We ran WC on a neutral missing indium atom (v_In) (site 1 of 2) in CsTlIn₂I₄ in No. 10 (32-atom simulation cell) (remark: doubtful: the moment doesn't fit the electron count, so bands are partly filled on this k-mesh) and found that its net spin moment of the cell is 0.662 μB and its largest spin moment on one atom is 0.055 μB.

When rhombohedral MoNiF$_6$ in R$\bar{3}$, rhombohedral is calculated with DFT (PBEsol), the largest spin moment on one atom is 1.514 μB.

When ZrGe in Pnma is calculated with HSE06 hybrid DFT, the density of states within about 0.4 eV of the Fermi level is 0.233 states/eV per atom.

We ran TPSS on tetragonal Al$_4$InN$_4$As in I$\bar{4}$, tetragonal and found that its hole mass (harmonic mean over directions) is 1.903 m_e.

We ran HISS+SOC on orthorhombic CaCs$_2$Se$_2$ in Ibam, orthorhombic and found that its computed smallest direct gap is 3.717 eV and its hole mass (harmonic mean over directions) is 1.176 m_e.

We ran r2SCAN meta-GGA on YCo2Si2 in I4/mmm and found that its lattice constant a is 3.852 Å and its lattice constant c is 9.728 Å. In experiments on it, a = 3.888, c = 9.734 Å (powder, X-ray diffraction).

We ran DFT (PBEsol) on a neutral F vacancy in Cs2MnF2Cl4 in I4/mmm (36-atom cell) (remark: doubtful) and found that its computed widest gap near the Fermi level is 0.772 eV.

When a (100)-oriented film of GaZn$_2$AgS$_4$ (~11 Å thick ({110} of the parent tetragonal lattice), outermost S replaced by Se) is calculated with DFT (PBEsol), the computed band gap is 1.17 eV.